{"formula": "Al2NP", "sg": "P3m1, trigonal", "case": "(0001)-plane biaxial strain: +0.5%", "xc": "r²SCAN", "wavenumber of the lowest-lying optical phonon at the Brillouin zone centre (negative if imaginary) [cm^-1]": 89.34}
{"formula": "NaBeSb", "sg": "P-6m2, hexagonal", "xc": "ωB97X", "calculated band gap [eV]": 4.5}
{"formula": "NaRbKAs", "sg": "F-43m, cubic", "xc": "HSE", "calculated band gap [eV]": 0.3}
{"formula": "YInGe2O7", "sg": "C2, monoclinic", "case": "ε_biax = +2% in the (001) plane, all other strains zero", "xc": "HSE", "calculated band gap [eV]": 4.4}
{"formula": "β-HfNCl", "xc": "GGA-PBEsol", "volume per atom [A^3/atom]": 18}
{"formula": "kesterite Ag2ZnSnTe4", "xc": "SOGGA", "enthalpy of formation [eV per atom]": -0.1}
{"formula": "Co2C", "sg": "Pnnm", "xc": "GGA-PBEsol", "average DOS within approximately ±0.2 eV of the Fermi level [states/eV per atom]": 0.929, "directionally averaged bare plasma frequency [eV]": 3.678, "orientation-averaged ρλ product [10⁻¹⁶ Ω m²]": 9.382}
{"formula": "LaZnCd", "sg": "P63/mmc", "xc": "HISS", "remark": "doubtful: the cell and its end members may not have kept one structure", "LaCd2–LaZn2 mixing energy (P6/mmm endmembers as reference) [meV per atom]": 19.64}
{"formula": "Zn7S2Se2Te3", "sg": "R3m, rhombohedral", "xc": "GGA-PBEsol", "ρ [g cm⁻³]": 5.305, "average distance from each atom to its closest neighbor [Å]": 2.436, "lattice parameter along the a axis [Å]": 4.066, "c [Å]": 69.68, "average nearest-neighbor distance at the 4-coordinate Zn site [Å]": 2.493}
{"formula": "Ag3Pt", "sg": "I4/mmm", "xc": "LDA", "enthalpy of formation [eV per atom]": 0.0}
{"formula": "Mg4Nb2Pd3Au3", "sg": "I4/mmm, tetragonal", "xc": "HSE", "remark": "doubtful: the cell and its end members may not have kept one structure", "Mg2NbPd3–Mg2NbAu3 mixing energy (P4/mmm endmembers as reference) [meV per atom]": 8.669}
{"formula": "Al5P4As", "sg": "I-4, tetragonal", "xc": "LDA", "enthalpy of formation [eV per atom]": -0.6}
{"formula": "In2GaAlS4", "sg": "I-4", "xc": "LDA", "remark": "without LO-TO splitting", "top zone-centre optical mode [cm^-1]": 448}
{"formula": "TlTeH", "sg": "P-1, triclinic", "xc": "rVV10", "ρ [g cm⁻³]": 6.201, "average distance from each atom to its closest neighbor [Å]": 2.222, "lattice parameter along the a axis [Å]": 4.554, "b-axis lattice constant [Å]": 4.555, "c [Å]": 9.886, "average nearest-neighbor distance at the 4-coordinate Tl site [Å]": 2.971}
{"formula": "La2AlSi2", "sg": "Immm, orthorhombic", "case": "at the lattice parameters of La2InSi2", "xc": "GGA-PBEsol", "resistivity ρ at 300 K [μΩ-cm]": 78}
{"formula": "BeCdO2", "sg": "Pmn21", "xc": "r²SCAN", "volume per atom [A^3/atom]": 10}
{"formula": "YZrB4", "sg": "P6/mmm", "xc": "GGA-PBEsol", "enthalpy of formation [eV per atom]": -0.9}
{"formula": "ZrMoRu", "sg": "I4mm, tetragonal", "case": "at the lattice parameters of ZrTaRu", "xc": "SOGGA", "average DOS within approximately ±0.2 eV of the Fermi level [states/eV per atom]": 1.373, "average band velocity magnitude at E_F [10⁵ m/s]": 2.663}
{"formula": "BaMgAg2V2O8", "sg": "P-3, trigonal", "xc": "r²SCAN", "remark": "without LO-TO splitting", "top zone-centre optical mode [cm^-1]": 877}
{"formula": "TaOI2", "sg": "C2/m, monoclinic", "measured": "volume 26.61 Å³/atom (293 K, diffraction)", "xc": "MACE-MPA-0+D3(BJ) (machine-learned potential)", "volume per atom [A^3/atom]": 27}
{"formula": "ZrPdSi", "sg": "P-6m2, hexagonal", "xc": "LDA", "volume per atom [A^3/atom]": 16}
{"formula": "Ag2GaSn", "sg": "P4/mmm, tetragonal", "xc": "r²SCAN", "product of resistivity and electron mean free path in the ab plane [10⁻¹⁶ Ω m²]": 8.095, "c-axis resistivity–mean free path product [10⁻¹⁶ Ω m²]": 10.22}
{"formula": "Rb2K2SeS", "sg": "Pmn2_1, orthorhombic", "case": "ε_biax = +1% in the (010) plane, all other strains zero", "xc": "GGA-PBEsol", "wavenumber of the lowest-lying optical phonon at the Brillouin zone centre (negative if imaginary) [cm^-1]": 42.55, "mean electronic dielectric constant ε_∞": 3.701, "long-wavelength index of refraction (isotropic average)": 1.924}
{"formula": "CsK2Br3", "sg": "Immm, orthorhombic", "case": "2 GPa", "xc": "r²SCAN", "calculated band gap [eV]": 5.2}